DFT results

wurtzite AlSb (P63mc)
functional: DFT (PBE)
V/N: 30.2 Å3/atom
observed: AlSb (F-43m): volume = 28.86 Å³/atom (diffraction)

Nb₂Zr (Fd3̄m), Hf_Zr center, 12.5% Hf substitution
functional: optB88-vdW
average DOS within approximately ±0.4 eV of the Fermi level: 1.519 states/eV per atom

MnFe (Pm-3m)
functional: DFT (PBEsol)
calculated band-gap energy: 0.00 eV

In₄NPAs₂(010) surface (Cm), 8.3 Å thick film
functional: DFT (PBE)
ionization potential (IP): 5.12 eV

MnBe₃ (Pm3̄m)
functional: DFT (PBEsol)
lattice constant a: 3.224 Å
density: 4.064 g cm⁻³
mean NN distance: 2.279 Å
minimum distance between any two atoms: 2.279 Å

rhombohedral GeSe(112̄0) surface, 9.8 Å thick film
functional: HSE06@PBE
EA: 4.02 eV
observed: GeSe (Pnma): electron affinity = 4.27 eV (ionisation energy less the band gap)

Mo₂WSi₆(001) surface (Immm), 14.4 Å thick film
functional: DFT (PBEsol)
average DOS within approximately ±0.2 eV of the Fermi level: 0.427 states/eV per atom

K₂As₂SnS₆ (P3̄)
functional: DFT (PBEsol)
lattice constant a: 6.668 Å
lattice constant c: 7.228 Å
observed: a = 6.717, c = 7.204 Å (single crystal, single-crystal X-ray diffraction)

MgO(110) surface (Fm3̄m), 13.4 Å thick film
functional: DFT (PBEsol)
surface energy: 2.36 J m-2
observed: MgO (Fm-3m): mean surface energy = 1 J/m² (298 K, in vacuum or inert gas)

ordered Zn₀.₇₅Cd₀.₂₅O (Pm3̄m)
functional: optB88-vdW
remark: doubtful: the cell and its end members may not have kept one structure
energy of mixing ΔE_mix (reference states: CdO and ZnO, both in space group Fm3̄m): 93.84 meV/atom

ordered Ga₀.₅Al₀.₅As₀.₅Sb₀.₅ (Pm), neutral As_Sb center (site 3 of 4), pure-element reservoirs, 32-atom supercell
functional: PET-OMat-S (machine-learned potential)
formation enthalpy: -0.35 eV

Bi₂La (Cmce), Y_La center, 1 of 8 replaced
functional: DFT (r2SCAN)
remark: doubtful: it includes the strain energy of another functional's geometry
substitution energy E_sub: 0.62 eV

fluorite-type LaH2 (Fm-3m)
functional: DFT (PBEsol)
enthalpy of formation: -0.67 eV per atom
observed: formation enthalpy = -207.5 kJ/mol

AgAu(112̄0) surface (P6̄m2), 7.3 Å thick film
functional: PBEsol+D3(BJ)
remark: doubtful
average DOS within approximately ±0.2 eV of the Fermi level: 0.359 states/eV per atom

SnGaAg₂Cu₄ (Amm2)
functional: PET-OMat-S (machine-learned potential)
shear modulus (VRH average): 28.52 GPa
modulus of elasticity (Hill average): 77.92 GPa
highest Γ-point phonon frequency of the simulation cell: 206.6 1/cm
energy of mixing ΔE_mix (reference states: Cu₆GaSn and Ag₆GaSn, both in space group P6̄m2): 40.41 meV/atom
polycrystalline Poisson's ratio ν (Hill average): 0.366
longitudinal sound speed in the polycrystalline material: 3.881 km/s

Si₂N₂O (Cmc2₁), Ge_N center, 1 of 16 replaced
functional: DFT (PBEsol)
calculated largest Eg near the Fermi energy: 2.573 eV
calculated electronic gap between occupied and empty levels: 0.830 eV

NbSSe, sheet
functional: GFN1-xTB (tight binding)
calculated band-gap energy: 0.00 eV

Se₂S₇ (P1)
functional: PET-OMAD-S+D3(BJ) (machine-learned potential)
V/N: 20.8 Å3/atom

HfTiCN (R3m), neutral Va_Hf center, pure-element reservoirs, 28-atom supercell
functional: PET-OMAD-S (machine-learned potential)
formation enthalpy: 5.84 eV

Ge9Si (R3m), P substituting for Si, 1 in 4
functional: DFT (PBEsol)
lattice constant a: 4.012 Å
lattice constant c: 48.69 Å
mean dopant-site bond length (CN = 4): 2.444 Å
relative variation of the volume per atom: 0.578 %

NbSiC₂ (R3m)
functional: PET-OMat-S (machine-learned potential)
remark: without LO-TO splitting
top zone-centre optical mode: 702 1/cm

Al6PAs5 (P3m1), Pb substituting for Al (site 5 of 6), 1 in 18
functional: revPBE
calculated largest Eg near the Fermi energy: 0.937 eV
calculated electronic gap between occupied and empty levels: 0.000 eV

PdCo₃ (Pmm2)
functional: DFT (r2SCAN)
enthalpy of formation: 0.05 eV per atom

Li2CuW2O8 (P-1)
functional: DFT (r2SCAN)
calculated band-gap energy: 1.24 eV

InSe (R3m), 2D form, layer count 3
functional: HSE03
calculated band-gap energy: 1.36 eV
observed: InSe (R3m): band gap = 1.67 eV (nanostructure, 3 layers, 300 K, Photoluminescence)

Zr₃Hf₂CN₄ (Cm), neutral Va_Zr center (site 1 of 3), cell size N_atoms = 30
functional: optB88-vdW
average DOS within approximately ±0.4 eV of the Fermi level: 0.259 states/eV per atom

CuBr2 (C2/m), Al substituting for Cu, under -0.8% of biaxial strain in the (001) plane, 25% Al
functional: DFT (PBE)
remark: doubtful: the average over energy may be far from the value at the Fermi level itself, and can even change the other way
average DOS within approximately ±0.4 eV of the Fermi level: 0.524 states/eV per atom

TaNbO5 (Pmm2)
functional: DFT (PBE)
lattice constant a: 3.859 Å
b-axis lattice constant: 7.453 Å
lattice constant c: 6.222 Å

AgMo(010) surface (P2₁/m), 12.3 Å thick film
functional: PET-OMat-S (machine-learned potential)
surface energy: 1.73 J m-2

1T-PdTe₂(101̄0) surface, 7.1 Å thick film
functional: DFT (PBEsol)
average DOS within approximately ±0.2 eV of the Fermi level: 0.266 states/eV per atom

AlYGa₄Sc₂N₈ (I4̄m2)
functional: DFT (PBEsol)
density: 4.858 g cm⁻³
mean NN distance: 1.973 Å
lattice constant a: 6.644 Å
lattice constant c: 9.243 Å
mean separation ⟨d⟩ between aluminum and its 4 closest neighbors: 1.954 Å
mean separation ⟨d⟩ between yttrium and its 4 closest neighbors: 2.161 Å

ordered Ga₀.₅Al₀.₅P₀.₅As₀.₅ (Pmm2), neutral Va_P center (site 3 of 3), cell size N_atoms = 24
functional: vdW-DF-cx
remark: doubtful: the cells may differ in a second way, such as a distortion that only some of them made, so their differences needn't come from the stated change
calculated largest Eg near the Fermi energy: 0.596 eV